Q: What does PET-OMAD-S (machine-learned potential) give for Rb2LuGaBrCl5 in P1, no. 1 (remark: doubtful)?
A: The ΔE_f is -1.7 eV atom⁻¹.

Q: What does MACE-MPA-0 (machine-learned potential) give for LuTiGa in P4/nmm, no. 129 (remark: doubtful: it relaxed to a cell whose proportions differ from the given one's by over 8%)?
A: The ΔE_f is -0.4 eV atom⁻¹.

Q: What does DFT-PBEsol give for RbAs in Cmcm, no. 63 (remark: doubtful: the k-mesh, or the interpolation on it, may be too coarse)?
A: The mean carrier speed at the Fermi energy is 4.822 10⁵ m/s.

Task: estimate the MS-PBEl result for LuScTi4Co6 in I4/mmm, no. 139 (remark: doubtful: it includes the strain energy of another functional's geometry).
Answer: ΔE_f -0.5 eV atom⁻¹

Q: What does DFT-PBEsol give for Ga3AlBAs5 in R3m, no. 160 (remark: doubtful: differences from other cells or methods may come from unequal k-meshes, smearings or other settings)?
A: The lowest ω_opt(Γ) (< 0 if imaginary) is 45.28 cm^-1.

Task: estimate the PET-OMat-S (machine-learned potential) result for Sc3S2 in R-3m, no. 166 (under +2.25% shear between [11-20] and [0001]) (remark: without LO-TO splitting).
Answer: ω_max(Γ) 331 cm^-1

Q: What does DFT (r2SCAN) give for In4As3Sb in P3m1, no. 156?
A: The ΔE_f is -0.3 eV atom⁻¹.

Task: estimate the DFT-PBEsol result for Co2B in C2/m, no. 12.
Answer: ΔE_f -0.3 eV atom⁻¹

Q: What does DFT (LDA) give for Ag2PbTe3 in Imm2, no. 44?
A: The lowest ω_opt(Γ) (< 0 if imaginary) is 25.75 cm^-1.

Task: estimate the DFT (r2SCAN) result for Cs2K2OAt2 in I4/mmm (on the lattice of Cs2Rb2OAt2).
Answer: lowest ω_opt(Γ) (< 0 if imaginary) 27.03 cm^-1, average high-frequency dielectric constant 2.971 and direction-averaged n(0) 1.724

Task: estimate the DFT-PBEsol result for Sc3ZrO in Pm-3m, no. 221.
Answer: V/N 18 A^3/atom

Q: What does DFT (LDA) give for SiP in R3m, no. 160?
A: The V/N is 19 A^3/atom.
Experimentally, SiP (Cmc21) has a volume of 20.64 Å³/atom (293 K, diffraction).

Q: What does PET-OMat-S (machine-learned potential) give for Sr2NBr in R3m, no. 160?
A: The isotropic shear modulus μ (Hill approximation) is 23.97 GPa, the polycrystalline Young's modulus (Hill) is 60.45 GPa, the C11 is 81.77 GPa, the C12 is 27.33 GPa, the C13 is 17.99 GPa and the C33 is 89.42 GPa.

Task: estimate the WC result for K2FeGeTe4 in I-42m, no. 121.
Answer: magnetic moment per atom 0.5 μ_B/atom

Task: estimate the DD-r2SCANH+SOC result for Li2Ag2TiSe4 in C222, no. 21.
Answer: calculated band gap E_g 2.6 eV

Task: estimate the optB86b-vdW result for PtPd6Cu in Fm-3m, no. 225.
Answer: mean density of states in a window of roughly ±0.2 eV centred on E_F 1.513 states/eV per atom

Q: What does DFT (r2SCAN) give for Sc3Al3PNO6 in Cm, no. 8?
A: The theoretical density is 3.551 g/cm^3, the average nearest-neighbor distance ⟨d_NN⟩ is 1.974 Å, the length of lattice vector a is 10.27 Å, the unit cell dimension b is 6.470 Å, the lattice constant c is 6.193 Å and the β angle of the conventional unit cell is 125.8 degrees.

Task: estimate the PET-OMat-S (machine-learned potential) result for CdGa2S4 in P-42m, no. 111.
Answer: ΔE_f -0.7 eV atom⁻¹

Q: What does DFT-PBEsol give for NaAu3ZrSe4 in P-43m, no. 215?
A: The ΔE_f is -0.6 eV atom⁻¹.

Q: What does MACE-MPA-0 (machine-learned potential) give for ferroelectric LiNbO3 in R3c, no. 161?
A: The ΔE_f is -2.6 eV atom⁻¹.
In the lab, it shows a formation enthalpy of -1365.2 kJ/mol (hexagonal, 298 K).

Q: What does DFT (r2SCAN) give for InAlSn2 in P4/mmm, no. 123 (remark: without LO-TO splitting)?
A: The ω_max(Γ) is 191 cm^-1.

Task: estimate the DFT-PBEsol result for BaSrNi2O6 in Fm-3m (remark: doubtful).
Answer: V/N 11 A^3/atom

Q: What does DFT-PBEsol give for LuScCu2O2Te2 in P4mm?
A: The calculated minimum direct band gap is 1.256 eV.

Task: estimate the DFT (r2SCAN) result for Co4P4Se3S in R3, no. 146.
Answer: directional harmonic mean hole mass ⟨1/m_h*⟩⁻¹ 0.440 mₑ, highest zone-center phonon frequency of the computed cell 437.7 cm^-1 and E_mix (ref. CoPSe and CoPS, both P213) 10.70 meV per atom